With r2SCAN meta-GGA, we obtain for Hf2PdNi3Al2 (#156) ([11-20] axis strained uniaxially by -0.5%) a lattice constant a of 4.098 Å, a lattice constant c of 8.167 Å, a density of 9.728 g/cm³, a mean distance to the nearest neighbour of 2.499 Å, a shortest distance from Al to its first shell of neighbours of 2.433 Å and a longest distance from Al to its first shell of neighbours of 2.524 Å.
Calculations on La10Ag8ZnCu (#139) with r2SCAN meta-GGA yield a lattice constant a of 5.365 Å, a lattice constant c of 37.90 Å, a density of 7.246 g/cm³ and a mean distance to the nearest neighbour of 3.271 Å.
As measured, unstrained WC (hexagonal, P-6m2) has a = 2.9, c = 2.8 Å and a density of 15.77 g/cm³ (theoretical). Calculations on hexagonal WC ([11-20] axis strained uniaxially by +3%) with r2SCAN meta-GGA yield a lattice constant a of 2.914 Å, a lattice constant c of 2.826 Å, a density of 15.36 g/cm³, a mean distance to the nearest neighbour of 2.193 Å, a shortest distance from C to its first shell of neighbours of 2.193 Å and a longest distance from C to its first shell of neighbours of 2.218 Å.
Calculations on CaAlBr6 (#225) with r2SCAN meta-GGA yield a lattice constant a of 10.67 Å, a density of 2.985 g/cm³ and a mean distance to the nearest neighbour of 2.523 Å.
With r2SCAN meta-GGA, we obtain for NiCu4 (#84) (under an applied pressure of 8 GPa) a lattice constant a of 5.583 Å, a lattice constant c of 6.906 Å, a density of 9.653 g/cm³, a mean distance to the nearest neighbour of 2.460 Å, a shortest distance from Ni to its first shell of neighbours of 2.459 Å and a longest distance from Ni to its first shell of neighbours of 2.498 Å.
Calculations on VMnFeGa (#216) ([111] axis strained uniaxially by +3.6%) with DFT (PBEsol) yield a lattice constant a of 5.723 Å, a density of 8.214 g/cm³, a mean distance to the nearest neighbour of 2.450 Å, a shortest distance from Mn to its first shell of neighbours of 2.448 Å, a longest distance from Mn to its first shell of neighbours of 2.567 Å and a mean transverse strain of -0.865 %.
With r2SCAN meta-GGA, we obtain for Rh5Ge (#12) (under an applied pressure of 9 GPa) a lattice constant a of 4.617 Å, a lattice constant b of 8.032 Å, a lattice constant c of 4.591 Å, a density of 12.14 g/cm³, a mean distance to the nearest neighbour of 2.646 Å and a shortest distance from Ge to its first shell of neighbours of 2.646 Å.
Calculations on In4Al3NAs6 (#160) (+3% equibiaxial strain in (0001)) with r2SCAN meta-GGA yield a lattice constant a of 4.199 Å, a lattice constant c of 69.10 Å, a density of 4.740 g/cm³, a mean distance to the nearest neighbour of 2.457 Å, a shortest distance from As to its first shell of neighbours of 2.440 Å and a longest distance from As to its first shell of neighbours of 2.657 Å.
Calculations on CaAg2Se4 (#88) (under an applied pressure of 1 GPa) with r2SCAN meta-GGA yield a lattice constant a of 7.367 Å, a lattice constant c of 12.41 Å, a density of 5.636 g/cm³ and a mean distance to the nearest neighbour of 2.570 Å.
When Li2SiO3 (Cmc21) is measured, a = 9.36, b = 5.395, c = 4.675 Å (diffraction, on the paper's own axes). When unstrained Li2SiO3 (Cmc21) is measured, the density is 2.52 g/cm³. Calculations on Li2SiO3 (#36) ([010] axis strained uniaxially by +2.4%) with DFT (PBEsol) yield a lattice constant a of 9.344 Å, a lattice constant b of 5.512 Å, a lattice constant c of 4.637 Å, a density of 2.502 g/cm³, a mean distance to the nearest neighbour of 1.730 Å and a shortest distance from O to its first shell of neighbours of 1.607 Å.
Calculations on Hf3Si3N8 (#146) (+4.5% equibiaxial strain in (0001)) with DFT (PBEsol) yield a lattice constant a of 9.565 Å, a lattice constant c of 6.521 Å, a density of 7.055 g/cm³, a mean distance to the nearest neighbour of 1.816 Å, a shortest distance from N to its first shell of neighbours of 1.719 Å and a longest distance from N to its first shell of neighbours of 1.979 Å.
Calculations on CdHgZn2S4 (I-42m) (+1% uniaxial strain along [001]) with HSE06 hybrid DFT yield a lattice constant a of 5.609 Å, a lattice constant c of 11.57 Å, a density of 5.219 g/cm³, a mean distance to the nearest neighbour of 2.414 Å, a shortest distance from S to its first shell of neighbours of 2.370 Å and a longest distance from S to its first shell of neighbours of 2.552 Å.
With HSE06 hybrid DFT, we obtain for RbKCu2C4 (P-4m2) (at 2 GPa) a lattice constant a of 4.902 Å, a lattice constant c of 7.393 Å, a density of 2.801 g/cm³, a mean distance to the nearest neighbour of 1.861 Å, a shortest distance from Rb to its first shell of neighbours of 3.213 Å and a longest distance from Rb to its first shell of neighbours of 3.213 Å.
With HSE06 hybrid DFT, we obtain for BaCaNH (#186) ([0001] axis strained uniaxially by -1.2%) a lattice constant a of 4.302 Å, a lattice constant c of 9.566 Å, a density of 4.168 g/cm³, a mean distance to the nearest neighbour of 2.413 Å, a shortest distance from Ba to its first shell of neighbours of 2.493 Å and a mean transverse strain of 0.176 %.
With DFT (PBEsol), we obtain for LaMnTiSn2 (#119) (remark: doubtful) a lattice constant a of 4.293 Å, a lattice constant c of 12.30 Å, a density of 7.019 g/cm³ and a mean distance to the nearest neighbour of 2.833 Å.
With r2SCAN meta-GGA, we obtain for Sc4RuCo (#97) (under an applied pressure of 6 GPa) a lattice constant a of 6.197 Å, a lattice constant c of 5.660 Å, a density of 5.192 g/cm³, a mean distance to the nearest neighbour of 2.686 Å, a shortest distance from Sc to its first shell of neighbours of 2.686 Å and a longest distance from Sc to its first shell of neighbours of 2.686 Å.
With DFT (PBEsol), we obtain for Ta2CrMn3 (#166) (all spins aligned parallel) a lattice constant a of 4.831 Å, a lattice constant c of 11.53 Å, a density of 12.37 g/cm³ and a mean distance to the nearest neighbour of 2.506 Å.
With r2SCAN meta-GGA, we obtain for Sn3As4 (P-43m) a lattice constant a of 5.818 Å, a density of 5.531 g/cm³, a mean distance to the nearest neighbour of 2.653 Å, a shortest distance from Sn to its first shell of neighbours of 2.653 Å and a longest distance from Sn to its first shell of neighbours of 2.653 Å.
Experimentally, VAu2 (Cmcm) has a = 8.482, b = 4.81, c = 4.684 Å (diffraction, on the paper's own axes). With DFT (PBEsol), we obtain for VAu2 (#63) (-0.5% equibiaxial strain in (001)) a lattice constant a of 8.375 Å, a lattice constant b of 4.755 Å, a lattice constant c of 4.787 Å, a density of 15.50 g/cm³, a mean distance to the nearest neighbour of 2.730 Å and a shortest distance from V to its first shell of neighbours of 2.730 Å.
Calculations on WCr2PtC (#123) (+0.5% equibiaxial strain in (001)) with r2SCAN meta-GGA yield a lattice constant a of 3.963 Å, a lattice constant c of 4.071 Å, a density of 12.85 g/cm³, a mean distance to the nearest neighbour of 2.156 Å, a shortest distance from C to its first shell of neighbours of 1.982 Å and a longest distance from C to its first shell of neighbours of 2.036 Å.
Calculations on In4Ga2AlP7 (#160) with r2SCAN meta-GGA yield a lattice constant a of 4.038 Å, a lattice constant c of 69.47 Å, a density of 4.279 g/cm³, a mean distance to the nearest neighbour of 2.428 Å, a shortest distance from P to its first shell of neighbours of 2.354 Å and a longest distance from P to its first shell of neighbours of 2.561 Å.
With DFT (PBEsol), we obtain for Sr2NiO4 (#227) a lattice constant a of 9.455 Å, a density of 4.682 g/cm³ and a mean distance to the nearest neighbour of 2.031 Å.
Calculations on In5N3As2 (#139) with r2SCAN meta-GGA yield a lattice constant a of 3.591 Å, a lattice constant c of 27.37 Å, a density of 7.206 g/cm³, a mean distance to the nearest neighbour of 2.334 Å, a shortest distance from N to its first shell of neighbours of 2.186 Å and a longest distance from N to its first shell of neighbours of 2.539 Å.
Calculations on CsLaSTe (#160) (-3.6% equibiaxial strain in (0001)) with HSE06 hybrid DFT yield a lattice constant a of 4.354 Å, a lattice constant c of 26.20 Å, a density of 4.998 g/cm³, a mean distance to the nearest neighbour of 3.148 Å, a shortest distance from La to its first shell of neighbours of 2.903 Å and a longest distance from La to its first shell of neighbours of 3.193 Å.
With r2SCAN meta-GGA, we obtain for TiNb2Si3Ge3 (#5) a lattice constant a of 4.853 Å, a lattice constant b of 8.433 Å, a lattice constant c of 6.680 Å, a density of 6.509 g/cm³, a mean distance to the nearest neighbour of 2.612 Å and a β of the conventional cell of 90.14 °.
In experiments on Ni3S2 (heazlewoodite, R32), the density is 5.82 g/cm³ (measured specific gravity, natural mineral). Calculations on Ni3S2 (#63) with r2SCAN meta-GGA yield a lattice constant a of 3.205 Å, a lattice constant b of 11.06 Å, a lattice constant c of 6.780 Å, a density of 6.637 g/cm³ and a mean distance to the nearest neighbour of 2.280 Å.
In the lab, Ba5V5O14 (P-3m1) shows a = 5.78, c = 11.897 Å (powder, Guinier XRD). Calculations on Ba5V5O14 (P-3m1) with r2SCAN meta-GGA yield a lattice constant a of 5.774 Å, a lattice constant c of 12.04 Å, a density of 5.564 g/cm³, a mean distance to the nearest neighbour of 2.037 Å, a shortest distance from V to its first shell of neighbours of 1.702 Å and a longest distance from V to its first shell of neighbours of 2.077 Å.
Calculations on ScAl2BN4 (#160) with HSE06 hybrid DFT yield a lattice constant a of 3.058 Å, a lattice constant c of 30.30 Å, a density of 3.366 g/cm³ and a mean distance to the nearest neighbour of 1.791 Å.
In the lab, C7H7ClO4 (P-1) shows a = 3.729, b = 8.243, c = 13.056 Å (single crystal, 120 K, single-crystal diffraction, on the paper's own axes). Calculations on C7H7ClO4 (#2) (+4.5% equibiaxial strain in (010)) with HSE06+D3 yield a lattice constant a of 3.936 Å, a lattice constant b of 7.837 Å, a lattice constant c of 13.57 Å, a density of 1.536 g/cm³, a mean distance to the nearest neighbour of 1.147 Å and a shortest distance from Cl to its first shell of neighbours of 1.723 Å.
In experiments on C8H24Al2N2 (P21/c), a = 7.402, b = 12.966, c = 7.288 Å (293 K, X-ray powder diffraction, on the paper's own axes). Calculations on C8H24Al2N2 (#14) with HSE06+D3 (remark: doubtful: two programs disagree under rVV10) yield a lattice constant a of 7.124 Å, a lattice constant b of 12.80 Å and a lattice constant c of 6.966 Å.
With HSE06+D3, we obtain for C4H12Ag2N4O8Pt (#14) (under an applied pressure of 2 GPa) a lattice constant a of 3.424 Å, a lattice constant b of 8.965 Å, a lattice constant c of 19.73 Å, a density of 3.645 g/cm³, a mean distance to the nearest neighbour of 1.206 Å and a shortest distance from H to its first shell of neighbours of 1.010 Å.
Calculations on MoIr2Co (Cmcm) (+0.75% biaxial strain in the (001) plane) with r2SCAN meta-GGA yield a lattice constant a of 5.452 Å, a lattice constant b of 9.379 Å, a lattice constant c of 4.260 Å, a density of 16.45 g/cm³, a mean distance to the nearest neighbour of 2.619 Å and a shortest distance from Co to its first shell of neighbours of 2.614 Å.